With PBEsol, we obtain for tetragonal Li1 Pt2 Zr1 (#123) (remark: without LO-TO splitting) a highest phonon wavenumber at q = 0 (without LO–TO splitting) of 495 cm^-1. Calculations on cubic Ba2 Ir1 Se6 Sr1 (#225) with SevenNet-l3i5 (machine-learned potential) (remark: without LO-TO splitting) yield a highest phonon wavenumber at q = 0 (without LO–TO splitting) of 240 cm^-1. Calculations on PtPd2NiGe4 (Pm) with PET-OMat-S (machine-learned potential) (remark: without LO-TO splitting) yield a highest phonon wavenumber at q = 0 (without LO–TO splitting) of 243 cm^-1. With PBEsol, we obtain for rhombohedral Hf1 O6 Sc2 Sr1 (#148) (remark: without LO-TO splitting) a highest phonon wavenumber at q = 0 (without LO–TO splitting) of 712 cm^-1. With HSE06, we obtain for hexagonal Cu1 Ge1 La1 (#187) (+0.75% biaxial strain in the (0001) plane) (remark: without LO-TO splitting) a highest phonon wavenumber at q = 0 (without LO–TO splitting) of 202 cm^-1. With PET-OMat-S (machine-learned potential), we obtain for rhombohedral Ca2 I6 Li1 Na1 (#146) (remark: without LO-TO splitting) a highest phonon wavenumber at q = 0 (without LO–TO splitting) of 201 cm^-1. Calculations on tetragonal Lu3 N1 Zn1 (#123) with PBEsol (remark: without LO-TO splitting) yield a highest phonon wavenumber at q = 0 (without LO–TO splitting) of 347 cm^-1. Calculations on orthorhombic Fe2 O2 Sc1 Y5 (#38) with MACE-MPA-0 (machine-learned potential) (remark: without LO-TO splitting) yield a highest phonon wavenumber at q = 0 (without LO–TO splitting) of 257 cm^-1. Calculations on rhombohedral Fe2 Mn6 Ni1 Sc3 (#166) with PET-OMat-S (machine-learned potential) (remark: without LO-TO splitting) yield a highest phonon wavenumber at q = 0 (without LO–TO splitting) of 317 cm^-1. With r²SCAN, we obtain for tetragonal Au4 Cu3 (#139) (remark: without LO-TO splitting) a highest phonon wavenumber at q = 0 (without LO–TO splitting) of 210 cm^-1. Calculations on Be5STe4 (Imm2) with PBEsol (remark: without LO-TO splitting) yield a highest phonon wavenumber at q = 0 (without LO–TO splitting) of 552 cm^-1. With GAM, we obtain for orthorhombic As3 Mg2 P1 (#36) (remark: without LO-TO splitting) a highest phonon wavenumber at q = 0 (without LO–TO splitting) of 386 cm^-1. Calculations on monoclinic Co1 Ni2 (#12) with MEAM (force field) (remark: without LO-TO splitting) yield a highest phonon wavenumber at q = 0 (without LO–TO splitting) of 317 cm^-1. Calculations on rocksalt RbF (#225) (+1% uniaxial strain along [001]) with PBEsol (remark: without LO-TO splitting) yield a highest phonon wavenumber at q = 0 (without LO–TO splitting) of 153 cm^-1. Measurements on unstrained RbF (Fm-3m) find a highest zone-centre phonon of 156 cm⁻¹ (far-infrared reflection). Calculations on B2 NiAl (#221) with EAM (force field) (remark: without LO-TO splitting) yield a highest phonon wavenumber at q = 0 (without LO–TO splitting) of 274 cm^-1. With rVV10, we obtain for triclinic C₁₈H₁₂N₂O₂ (#2) (remark: without LO-TO splitting) a highest phonon wavenumber at q = 0 (without LO–TO splitting) of 3125 cm^-1. Calculations on tetragonal Bi1 Ni6 Sc1 (#123) with SevenNet-l3i5 (machine-learned potential) (remark: without LO-TO splitting) yield a highest phonon wavenumber at q = 0 (without LO–TO splitting) of 255 cm^-1. Calculations on hexagonal As1 C2 Se1 Zr4 (#187) with PET-MAD-S 1.6 (machine-learned potential) (remark: without LO-TO splitting) yield a highest phonon wavenumber at q = 0 (without LO–TO splitting) of 506 cm^-1. Calculations on rhombohedral Au1 Pd2 Ta1 (#166) with PET-MAD-S 1.6 (machine-learned potential) (remark: without LO-TO splitting) yield a highest phonon wavenumber at q = 0 (without LO–TO splitting) of 199 cm^-1. Calculations on tetragonal Au1 Sc2 (#139) with PET-OMat-S (machine-learned potential) (remark: without LO-TO splitting) yield a highest phonon wavenumber at q = 0 (without LO–TO splitting) of 220 cm^-1. Calculations on rhombohedral Ge1 In1 Sb1 (#160) with r²SCAN (remark: without LO-TO splitting) yield a highest phonon wavenumber at q = 0 (without LO–TO splitting) of 184 cm^-1. Calculations on tetragonal Ag1 Ru1 W2 (#123) with PBEsol (remark: without LO-TO splitting) yield a highest phonon wavenumber at q = 0 (without LO–TO splitting) of 225 cm^-1. With PBEsol, we obtain for CaPtPdGe2 (I-4m2) (remark: without LO-TO splitting) a highest phonon wavenumber at q = 0 (without LO–TO splitting) of 244 cm^-1. With PBEsol, we obtain for Mn8Cr (I4/mmm) (remark: without LO-TO splitting) a highest phonon wavenumber at q = 0 (without LO–TO splitting) of 296 cm^-1.